Simulation summary

| Formula | Symmetry | Case | Theory | Remark | Result | experimental value |
|---|---|---|---|---|---|---|
| AlPd₃AgNi | P-6m2, hexagonal | - | DFT-PBEsol | doubtful | density of states within about 0.2 eV of the Fermi energy 0.479 states/eV per atom | - |
| LuCoPb | P63/mmc | - | DFT-r2SCAN | - | density ρ 12.42 g cm⁻³; mean nearest-neighbour (NN) spacing 2.788 Å; unit cell dimension a 4.558 Å; c lattice constant 6.556 Å; mean Co-site bond distance (CN = 7) 2.899 Å | - |
| Ag₂SiO₃ | P2₁2₁2₁, orthorhombic | biaxially strained by +0.75% in the (001) plane | DFT-HSE06 | - | theoretical VBM–CBM gap 2.07 eV | - |
| Al₅NAs₂Bi₂ | R3m, rhombohedral | same cell size and shape as Al₅NAs₂Sb₂ | N12 | - | density of states within about 0.2 eV of the Fermi energy 0.222 states/eV per atom | - |
| MnTl₂SiTe₄ | I-42m, tetragonal | - | SevenNet-l3i5 (machine-learned potential) | - | heat of formation -0.22 eV atom⁻¹ | - |
| Pd₂Pt₇ | P-62m, hexagonal | - | DFT-r2SCAN | - | heat of formation 0.08 eV atom⁻¹ | - |
| VRbBr₆ | F-43m, cubic | - | BLYP | - | theoretical VBM–CBM gap 0.35 eV | - |
| Cu3Au-type InPt₃ | - | +1.6% strain applied along the [110] axis | OFR2 | - | cell volume per atom 16.1 Å3/atom | unstrained InPt3 (Pm-3m): volume = 15.86 Å³/atom (diffraction) |
| NbPbSrNaO₆ | F-43m, cubic | - | TPSS | - | electron effective mass 0.29 m_0 | - |
| C10H10FeN4O10 | P-1 | at 1.5 GPa | r2SCAN+rVV10 | - | largest N–ligand distance in the first coordination shell 1.367 Å; relative change in volume ΔV/V0 -7.963 % | - |
| Au₂Ag₉Mn | P4/mmm, tetragonal | - | DFT-PBEsol | - | density ρ 11.89 g cm⁻³; mean nearest-neighbour (NN) spacing 2.843 Å; unit cell dimension a 4.042 Å; c lattice constant 12.13 Å; mean Ag-site bond distance (CN = 12) 2.859 Å | - |
| ReSn3S2Se6 | P3m1 | - | rev-vdW-DF2 | - | heat of formation -0.26 eV atom⁻¹ | - |
| HgCr2O4 | I41/amd | -3% biaxial strain in the (100) plane, other dimensions held | DFT-HSE06 | - | theoretical VBM–CBM gap 2.82 eV | - |
| RhIrZrMg | P-42m, tetragonal | - | r2SCAN+rVV10 | - | heat of formation -0.80 eV atom⁻¹ | - |
| Ca2RhPt3 | R-3m | - | DFT (LDA) | - | heat of formation -0.87 eV atom⁻¹ | - |
| ErRbS₂ | R-3m, rhombohedral | at 2 GPa | DFT-PBEsol | - | net magnetic moment μ 0.75 μB/atom | - |